We ran r2SCAN on K2AuBi [F-43m] and found that its cell volume per atom is 28.8 Å^3/atom. We ran PBE on MnZnS2 [Cm] (+0.5% equibiaxial strain in (001)) and found that its cell volume per atom is 20.7 Å^3/atom. When TiWO5 [I4mm] is calculated with PBE, the cell volume per atom is 17.7 Å^3/atom. We ran PBE on ZrW2TiSi4 [Pmm2] (at 8 GPa) and found that its cell volume per atom is 15.0 Å^3/atom. We ran SevenNet-0 (machine-learned potential) on YSc6InN8 [C2/m] (+1.6% axial strain in the [001] direction) and found that its cell volume per atom is 12.2 Å^3/atom. We ran PBE on Ru4RhCoAl6 [P4mm] (+1.5% biaxial strain in the (001) plane) and found that its cell volume per atom is 13.6 Å^3/atom. We ran rev-vdW-DF2 on Ge2BiScO5 [P3m1] and found that its cell volume per atom is 14.5 Å^3/atom. When L12 ScPt3 [Pm-3m] is calculated with LDA, the cell volume per atom is 15.1 Å^3/atom. Measurements on it find a volume of 15.50 Å³/atom (diffraction).